Computed values

formula & space group & system & method & result & experiment \\
\hline
face-centered cubic Co & - & uniaxial [111] strain of +0.5% & MEAM (force field) & volume 11.1 A^3/atom & unstrained Co (Fm-3m): volume = 11.17 Å³/atom (diffraction) \\
rock-salt NaBr & Fm-3m, cubic & (001) biaxial strain, ε = +4.5% & PET-OMat-S (machine-learned potential) & strain energy 11.91 meV/atom; average in-plane normal stress (+ tensile, − compressive) 1.366 GPa & - \\